Calculated properties

Crystal, Symmetry, Case, Method, Remark, Result, measured
1T-TaSe2, "P-3m1, #164", "phosphorus-on-selenium substitution, 25% P-doped, under -2.25% (0001) epitaxial strain", WC, -, density of electronic states g(E) within roughly 0.4 eV on either side of the Fermi level 0.438 states/eV per atom, -
ZB GaAs, -, -, PET-OMat-S+D3(BJ) (machine-learned potential), -, polycrystalline longitudinal sound velocity 4.759 km/s; transverse acoustic velocity vT in polycrystalline form 2.736 km/s; Debye temperature from elastic constants 318.2 K, "longitudinal speed of sound = 5.12 km/s, transverse speed of sound = 3.35 km/s (300 K), Debye temperature = 348 K (zinc blende, from elastic constants)"
orthorhombic TiGaSb, "Fdd2, #43", -, GGA-PBE, -, formation energy per atom -0.34 eV/atom, -
rhombohedral Ga2In3As5(11-20), "R3m, #160", 4.2 Å thick layer, r²SCAN, -, γ_surf 0.46 J/m², -
monoclinic LiTaO3, "C2/m, #12", -, SevenNet-0 (machine-learned potential), -, formation energy per atom -2.69 eV/atom, "LiTaO3 (rhombohedral, R3c): formation enthalpy = -1416 kJ/mol (powder, 298 K, oxide melt solution calorimetry with thermochemical cycle)"
hexagonal Co3Ge2, "P-6m2, #187", -, MACE-MPA-0 (machine-learned potential), -, formation energy per atom -0.11 eV/atom, -
hexagonal Ta2NbC3, "P-62m, #189", -, PW91, doubtful: it includes the strain energy of another functional's geometry, formation energy per atom -0.17 eV/atom, -
tetragonal BAlN2, "P-4m2, #115", "-1% biaxial strain in the (001) plane, indexed on the ordered cell", GGA-PBEsol, -, lattice constant a 2.769 Å; lattice constant c 4.163 Å, -
rhombohedral In3AlO6, "R3, #146", "germanium-on-indium substitution (site 3 of 3), 16.7% Ge-doped", GGA-PBEsol, doubtful, total magnetization of the cell 0.094 μ_B; maximum atom-resolved spin moment 0.019 μ_B, -
rhombohedral SnGe3I8, "R-3m, #166", "two-dimensional structure, 3 layers thick", r2SCAN+rVV10, -, electron affinity (EA) 3.83 eV, -
orthorhombic HfTiSi4(0 1 0), "Amm2, #38", 7.2 Å thick layer, BLYP, -, work function 3.85 eV, -
ZrTiSi2, P21/m, "neutral Ti vacancy, 32-atom cell", r²SCAN, -, density of electronic states g(E) within roughly 0.4 eV on either side of the Fermi level 0.414 states/eV per atom, -